Compound; Symmetry; System; Theory; Remark; Result; measured
ZrSnS4; P-4m2; at 1 GPa; LDA; doubtful; D(E) averaged from about 0.2 eV below to about 0.2 eV above E_F 0.126 states/eV per atom; -
cubic tripotassium antimonide; -; at p = 1 GPa; PBEsol; -; minimum optical phonon frequency ω_min at the Γ point (imaginary modes negative) 71.63 cm⁻¹; -
CsCl-type TaMo; -; -; PBEsol; -; "D(E) averaged from about 0.2 eV below to about 0.2 eV above E_F 0.600 states/eV per atom; avg. Fermi velocity v_F 7.894 10⁵ m/s; G_Hill 90.29 GPa; VRH-averaged elastic modulus E 241.3 GPa; C11 404.2 GPa; C12 166.4 GPa"; -
orthorhombic PbHfS₃; Pnma; -1% strain applied along the [010] axis; PBE; -; V/N 25 Å³ per atom; unstrained PbHfS3 (Pnma): volume 23.40 Å³/atom (diffraction)
monoclinic ordered Mg₀.₄Zn₀.₆S₀.₂Te₀.₈; Cm; -; HSE06@PBE; -; calculated min. direct gap 2.314 eV; -
rhombohedral NiAgAl₂; R3m; (0001) in-plane biaxial strain of +3%; PBE; -; V/N 16 Å³ per atom; -
rhombohedral TlScTe₂; R-3m; -; PBE; -; "C44 24.73 GPa; polycrystalline Poisson's ratio ν (Hill average) 0.247; longitudinal sound speed in the polycrystalline material 3.027 km s⁻¹; shear sound speed (polycrystalline) 1.754 km s⁻¹; Θ_D (elastic) 182.3 K"; -
wurtzite magnesium telluride; -; (0001) in-plane biaxial strain of +2.4%; r2SCAN+D3(BJ); -; V/N 34 Å³ per atom; unstrained MgTe (P63mc): volume 33.00 Å³/atom (diffraction)
PtCoO2; R-3m; -; LDA; doubtful; D(E) averaged from about 0.2 eV below to about 0.2 eV above E_F 0.212 states/eV per atom; -
kotoite (Mg₃B₂O₆); -; -; PBE+D3; doubtful: it includes the strain energy of another functional's geometry; ΔH_f -2.8 eV per atom; -
Bi₂Se₂Te; -; two-dimensional structure; PBEsol; doubtful; ionisation energy 5.9 eV; -
monoclinic PbSi₄CGe₄; Cm; -; PET-MAD-S 1.6 (machine-learned potential); without LO-TO splitting; ω_max(Γ) 710 cm⁻¹; -